Computed values

We ran optPBE-vdW on KAuICl (R3m, rhombohedral) (remark: doubtful: it relaxed to a cell whose proportions differ from the given one's by over 8%; without LO-TO splitting) and found that its ω_max(Γ) is 288 cm^-1.

When TaSnS3Te (P3m1, trigonal) is calculated with rVV10 (remark: without LO-TO splitting), the ω_max(Γ) is 365 cm^-1.

When SiS2 (silicon disulfide) (Pna2_1, orthorhombic) is calculated with rev-vdW-DF2 (remark: without LO-TO splitting), the ω_max(Γ) is 549 cm^-1. When SiS2 (bulk chain structure of edge-sharing tetrahedra, Ibam) is measured, the highest zone-centre phonon is 630 cm⁻¹ (Raman).

When Cu3InSb2 (I4/mmm, tetragonal) is calculated with PET-OMat-S (machine-learned potential) (remark: without LO-TO splitting), the ω_max(Γ) is 188 cm^-1.

When VNi (P4/mmm, tetragonal) is calculated with HISS (remark: without LO-TO splitting), the ω_max(Γ) is 311 cm^-1.

We ran rev-vdW-DF2 on HfPdIn2 (P4/mmm, tetragonal) (remark: without LO-TO splitting) and found that its ω_max(Γ) is 162 cm^-1.

We ran LDA on ordered Bi2Te2Se0.5S0.5 (P2/m, monoclinic) (remark: without LO-TO splitting) and found that its ω_max(Γ) is 181 cm^-1.

When SrNiCuSi (P-6m2, hexagonal) is calculated with PET-OMat-S (machine-learned potential) (remark: without LO-TO splitting), the ω_max(Γ) is 340 cm^-1.